First-principles data

Formula  Space group  System  Functional  Remark  Highest-frequency Γ mode without LO–TO splitting [cm-1]  expt.
V4C3Si  P63/mmc  on the lattice of Nb4C3Si  PET-MAD-S 1.6 (machine-learned potential)  without LO-TO splitting  618  -
zinc-blende ZnS  F-43m  -  r²SCAN  without LO-TO splitting  271  highest zone-centre phonon 277 cm⁻¹ (Raman scattering at room temperature)
LaHg$_2$  P6/mmm, no. 191  biaxially strained by -3% in the (0001) plane  LDA  without LO-TO splitting  142  -
ordered Sn$_{0.5}$Si$_{0.5}$O$_2$  Cmmm, no. 65  same cell size and shape as SnGeO$_4$  PBE  without LO-TO splitting  704  -